With r²SCAN+rVV10, we obtain for monoclinic V3Se5 in C2/m a volume of 20.1 Å³/atom.
Calculations on MoSi2-type FeAl2 (without spin polarization) with r²SCAN yield a volume of 12.4 Å³/atom.
With r²SCAN+rVV10, we obtain for trigonal InReS3 in P-31m a volume of 20.4 Å³/atom.
With r²SCAN, we obtain for monoclinic CaSn(CO3)2 in P21 a volume of 12.7 Å³/atom.
With r²SCAN, we obtain for orthorhombic TaRh6Sb in Cmmm a volume of 15.9 Å³/atom.
Calculations on Hf6AlP2 in P-62c with r²SCAN+rVV10 yield a volume of 18.4 Å³/atom.
Calculations on Ca3Mg2Fe(CO3)6 in P-1 with r²SCAN+U yield a volume of 10.8 Å³/atom.
Calculations on MgNb2Si in P4bm with r²SCAN yield a volume of 18.1 Å³/atom.
Calculations on hexagonal Sc3Ir3SiP2 in P-62m with revTPSS yield a volume of 15.0 Å³/atom.
With HSE06+D3, we obtain for monoclinic Bi2SiS5 in P21/c a volume of 25.1 Å³/atom.
Calculations on tetragonal MgCu2Ag in P4mm with r²SCAN yield a volume of 14.7 Å³/atom.
In the lab, CuO (C2/c) shows a volume of 10.11 Å³/atom (diffraction). Calculations on monoclinic copper(II) oxide with r²SCAN+U yield a volume of 10.7 Å³/atom.
With r²SCAN, we obtain for Ga2V5S8 in P1 a volume of 17.9 Å³/atom.
With r²SCAN, we obtain for orthorhombic Mg6As in Pmm2 a volume of 23.0 Å³/atom.
Calculations on monoclinic Ti2SnO6 in P2/c with r²SCAN+rVV10 yield a volume of 10.7 Å³/atom.
With r²SCAN, we obtain for hexagonal Mg5B4 in P-6m2 a volume of 13.7 Å³/atom.